DFT results

CaZn2P2 [P-3m1] | GGA-PBEsol | crystallographic density Dx: 4.167 g/cm^3 | mean nearest-neighbor separation: 2.507 angstrom | lattice parameter a: 3.988 angstrom | unit-cell parameter c: 6.735 angstrom | ⟨d⟩ from the P site to its 4 NNs: 2.433 angstrom; vs observed: a = 4.038, c = 6.836 Å (CaAl2Si2 type, X-ray diffraction)
Sc2GaN3 [I4/mmm] | GGA-PBE | crystallographic density Dx: 5.044 g/cm^3 | mean nearest-neighbor separation: 2.175 angstrom | lattice parameter a: 3.160 angstrom | unit-cell parameter c: 13.29 angstrom | ⟨d⟩ from the Ga site to its 6 NNs: 2.217 angstrom
Ga2CuSn [Pmm2] | GGA-PBEsol | crystallographic density Dx: 7.442 g/cm^3 | mean nearest-neighbor separation: 2.735 angstrom | lattice parameter a: 3.046 angstrom | cell parameter along the b axis: 3.069 angstrom | unit-cell parameter c: 7.677 angstrom | average distance from the Ga site to its first coordination shell: 2.972 angstrom
BeY3PS4 [P-43m] | GGA-PBE | crystallographic density Dx: 3.564 g/cm^3 | mean nearest-neighbor separation: 2.383 angstrom | lattice parameter a: 5.874 angstrom | ⟨d⟩ from the Y site to its 6 NNs: 2.809 angstrom
MgZnSe2 [Cm] | GGA-PBEsol | crystallographic density Dx: 4.240 g/cm^3 | mean nearest-neighbor separation: 2.475 angstrom | lattice parameter a: 15.10 angstrom | cell parameter along the b axis: 4.084 angstrom | unit-cell parameter c: 7.111 angstrom | lattice parameter β (conventional cell): 117.8 degrees
WSiO4 [Pnna] | GGA-PBEsol | crystallographic density Dx: 5.909 g/cm^3 | mean nearest-neighbor separation: 1.818 angstrom | lattice parameter a: 5.310 angstrom | cell parameter along the b axis: 11.55 angstrom | unit-cell parameter c: 5.058 angstrom | ⟨d⟩ from the Si site to its 4 NNs: 1.840 angstrom
cubic cadmium telluride | GGA-PBEsol | crystallographic density Dx: 5.822 g/cm^3 | mean nearest-neighbor separation: 2.812 angstrom | lattice parameter a: 6.494 angstrom | ⟨d⟩ from the Te site to its 4 NNs: 2.812 angstrom; vs observed: density 5.854 g/cm³ (given as specific gravity), a = 6.481 Å (zincblende, 298 K)
Sc2InGaS6 [R3] | GGA-PBEsol | crystallographic density Dx: 3.815 g/cm^3 | mean nearest-neighbor separation: 2.482 angstrom | lattice parameter a: 6.391 angstrom | unit-cell parameter c: 17.23 angstrom | ⟨d⟩ from the S site to its 4 NNs: 2.557 angstrom
BaSr2O3 [P-3m1], P3m1 order with 17% unlike pairs | GGA-PBEsol | crystallographic density Dx: 5.509 g/cm^3 | mean nearest-neighbor separation: 2.618 angstrom | lattice parameter a: 3.707 angstrom | unit-cell parameter c: 18.27 angstrom
Nb2N3 [P-3m1] | GGA-PBEsol | crystallographic density Dx: 7.371 g/cm^3 | mean nearest-neighbor separation: 1.846 angstrom | lattice parameter a: 3.006 angstrom | unit-cell parameter c: 6.557 angstrom | ⟨d⟩ from the Nb site to its 6 NNs: 2.166 angstrom
CaAl2Si2 [P4mm] | GGA-PBEsol | crystallographic density Dx: 2.134 g/cm^3 | mean nearest-neighbor separation: 2.615 angstrom | lattice parameter a: 4.058 angstrom | unit-cell parameter c: 7.098 angstrom | ⟨d⟩ from the Al site to its 10 NNs: 2.841 angstrom
zinc-blende aluminum arsenide [F-43m], -2% biaxial strain in the (001) plane | r²SCAN | crystallographic density Dx: 3.783 g/cm^3 | mean nearest-neighbor separation: 2.441 angstrom | minimum distance from Al to its nearest neighbors: 2.441 angstrom | longest Al–X distance (X = first-shell neighbor): 2.441 angstrom | εzz (z normal to the (001) plane): 1.865 %; vs observed: unstrained AlAs (cubic, F-43m): density 3.76 g/cm³ (300 K)
Heusler MnCo2Ge | GGA-PBEsol | crystallographic density Dx: 8.953 g/cm^3 | mean nearest-neighbor separation: 2.454 angstrom | lattice parameter a: 5.668 angstrom | ⟨d⟩ from the Ge site to its 8 NNs: 2.454 angstrom; vs observed: a = 5.749 Å
WTaSi [Cmcm] | DFT-LDA | crystallographic density Dx: 14.18 g/cm^3 | mean nearest-neighbor separation: 2.621 angstrom | lattice parameter a: 4.403 angstrom | cell parameter along the b axis: 9.143 angstrom | unit-cell parameter c: 4.572 angstrom | ⟨d⟩ from the Ta site to its 10 NNs: 2.783 angstrom
InGa3Sb2P6 [P-4m2] | GGA-PBEsol | crystallographic density Dx: 4.360 g/cm^3 | mean nearest-neighbor separation: 2.439 angstrom | lattice parameter a: 3.946 angstrom | unit-cell parameter c: 18.43 angstrom | ⟨d⟩ from the Sb site to its 4 NNs: 2.704 angstrom
PbSrZr2O6 [Amm2] | GGA-PBE | crystallographic density Dx: 6.424 g/cm^3 | mean nearest-neighbor separation: 2.142 angstrom | lattice parameter a: 8.348 angstrom | cell parameter along the b axis: 5.901 angstrom | unit-cell parameter c: 6.016 angstrom | ⟨d⟩ from the Pb site to its 12 NNs: 3.011 angstrom
Zn2SSe [P3m1] | rev-vdW-DF2 | crystallographic density Dx: 4.217 g/cm^3 | mean nearest-neighbor separation: 2.338 angstrom | lattice parameter a: 3.952 angstrom | unit-cell parameter c: 21.12 angstrom | average distance from the Zn site to its first coordination shell: 2.586 angstrom
Al2TaVO8 [P2] | r²SCAN | crystallographic density Dx: 5.951 g/cm^3 | mean nearest-neighbor separation: 1.843 angstrom | lattice parameter a: 4.434 angstrom | cell parameter along the b axis: 5.425 angstrom | unit-cell parameter c: 4.801 angstrom | lattice parameter β (conventional cell): 90.29 degrees
MgC6 [P6/mmm] | GGA-PBE | crystallographic density Dx: 1.295 g/cm^3 | mean nearest-neighbor separation: 1.815 angstrom | lattice parameter a: 4.267 angstrom | unit-cell parameter c: 7.835 angstrom | ⟨d⟩ from the Mg site to its 30 NNs: 4.457 angstrom
K2FBr [Amm2], at 8 GPa | GGA-PBEsol | crystallographic density Dx: 3.374 g/cm^3 | mean nearest-neighbor separation: 2.549 angstrom | average distance from the K site to its first coordination shell: 2.971 angstrom
MoVS2Se2 [P-6m2] | PBE+D3(BJ) | crystallographic density Dx: 5.613 g/cm^3 | mean nearest-neighbor separation: 2.436 angstrom | lattice parameter a: 3.207 angstrom | unit-cell parameter c: 12.26 angstrom | ⟨d⟩ from the Mo site to its 6 NNs: 2.412 angstrom
WCrO4 [Cmmm] | GGA-PBE (remark: doubtful: the cell's symmetry or starting geometry may have kept it from a lower structure) | crystallographic density Dx: 7.752 g/cm^3 | mean nearest-neighbor separation: 1.957 angstrom | lattice parameter a: 6.565 angstrom | cell parameter along the b axis: 6.796 angstrom | unit-cell parameter c: 2.879 angstrom | ⟨d⟩ from the W site to its 6 NNs: 1.987 angstrom
TaReS3Se [P3m1] | PBE+D3(BJ) | crystallographic density Dx: 8.146 g/cm^3 | mean nearest-neighbor separation: 2.445 angstrom | lattice parameter a: 3.287 angstrom | unit-cell parameter c: 23.63 angstrom | ⟨d⟩ from the Ta site to its 6 NNs: 2.488 angstrom
TaPtSe4 [P2/m] | rVV10 | crystallographic density Dx: 8.151 g/cm^3 | mean nearest-neighbor separation: 2.601 angstrom | lattice parameter a: 5.925 angstrom | cell parameter along the b axis: 3.710 angstrom | unit-cell parameter c: 6.412 angstrom | lattice parameter β (conventional cell): 90.16 degrees
InS (indium monosulfide) [P-6m2] | PBE+D3(BJ) | crystallographic density Dx: 4.659 g/cm^3 | mean nearest-neighbor separation: 2.533 angstrom | lattice parameter a: 3.880 angstrom | unit-cell parameter c: 16.07 angstrom | ⟨d⟩ from the S site to its 3 NNs: 2.533 angstrom; vs observed: InS (Pnnm): density 5.18 g/cm³
KAgIn2S4 [I-4] | GGA-PBE | crystallographic density Dx: 3.742 g/cm^3 | mean nearest-neighbor separation: 2.582 angstrom | lattice parameter a: 6.529 angstrom | unit-cell parameter c: 10.51 angstrom | ⟨d⟩ from the S site to its 3 NNs: 2.557 angstrom
Ta2AuMg [Pmmm] | GGA-PBE | crystallographic density Dx: 13.45 g/cm^3 | mean nearest-neighbor separation: 2.810 angstrom | lattice parameter a: 2.950 angstrom | cell parameter along the b axis: 4.329 angstrom | unit-cell parameter c: 5.638 angstrom | ⟨d⟩ from the Mg site to its 12 NNs: 2.942 angstrom
RbCuF3 (rubidium copper trifluoride) [Pm-3m] | GGA-PBEsol | crystallographic density Dx: 5.120 g/cm^3 | mean nearest-neighbor separation: 2.197 angstrom | lattice parameter a: 4.058 angstrom | ⟨d⟩ from the Cu site to its 6 NNs: 2.029 angstrom
Sn5Zn3S7Se [P3m1] | GGA-PBE | crystallographic density Dx: 3.826 g/cm^3 | mean nearest-neighbor separation: 2.528 angstrom | lattice parameter a: 3.872 angstrom | unit-cell parameter c: 36.55 angstrom | ⟨d⟩ from the Sn site to its 4 NNs: 2.972 angstrom
Pb2TiHfO6 [P4/mmm] | r²SCAN (remark: doubtful) | crystallographic density Dx: 9.310 g/cm^3 | ⟨d⟩ from the Hf site to its 6 NNs: 2.045 angstrom
CdSn2ZnO4 [Pmm2] | GGA-PBEsol | crystallographic density Dx: 6.664 g/cm^3 | mean nearest-neighbor separation: 2.141 angstrom | lattice parameter a: 3.522 angstrom | cell parameter along the b axis: 4.231 angstrom | unit-cell parameter c: 8.013 angstrom | ⟨d⟩ from the Sn site to its 6 NNs: 2.621 angstrom
HfPtS4 [P2/m] | PBE+D3(BJ) | crystallographic density Dx: 6.999 g/cm^3 | mean nearest-neighbor separation: 2.445 angstrom | lattice parameter a: 5.635 angstrom | cell parameter along the b axis: 3.595 angstrom | unit-cell parameter c: 5.881 angstrom | lattice parameter β (conventional cell): 92.21 degrees